Computed values

[r2SCAN+rVV10] Sc₃SbTe₃ (space group P3̄, #147): volume per atom = 28.4 Å^3/atom
[r²SCAN] CoB (space group Pnma): volume per atom = 7.5 Å^3/atom [experiment: volume = 7.86 Å³/atom (diffraction)]
[r²SCAN] WPt₁₀Au₄ (space group C2/m, #12): volume per atom = 15.8 Å^3/atom
[r2SCAN+rVV10] LiBiO₂(OH)₂ (space group C2/c, #15): volume per atom = 10.5 Å^3/atom
[r²SCAN] Ti2N (space group P-3m1): volume per atom = 12.3 Å^3/atom [experiment: Ti2N (I41/amd): volume = 12.58 Å³/atom (diffraction)]
[r2SCAN+U] Li₅Mn₁₁O₂₄ (space group C2/m, #12): volume per atom = 10.3 Å^3/atom
[r²SCAN] Ni₄Cu₂Be₃Si₃ (space group P3̄m1, #164): volume per atom = 10.1 Å^3/atom
[r²SCAN] Ba2AcZr3AsO8 (space group P4/nmm): volume per atom = 16.6 Å^3/atom